{"compound": "defect chalcopyrite HgIn2Se4", "method": "PBE0", "calculated least direct gap [eV]": 2.09, "expt.": "band gap 1.58 eV (experimental column of Table 2)"}
{"compound": "Ag2In2GeSe6", "space_group": "Cc, no. 9", "method": "revPBE+D3", "lattice constant a [Å]": 12.609, "lattice constant b [Å]": 7.415, "lattice constant c [Å]": 12.588, "cell angle β [degrees]": 110.33, "expt.": "a = 12.692, b = 7.492, c = 12.644 Å (on the paper's own axes)"}
{"compound": "rock-salt RbI", "method": "B3LYP", "remark": "of the electrons alone, at long wavelengths", "refractive index": 1.59, "birefringence": 0.000, "expt.": "refractive index 1.608 (at 10000 nm)"}
{"compound": "Ba3GeS5", "space_group": "Pnma, no. 62", "method": "B3LYP", "volume [Å³/atom]": 30, "expt.": "volume 27.49 Å³/atom (296 K, diffraction)"}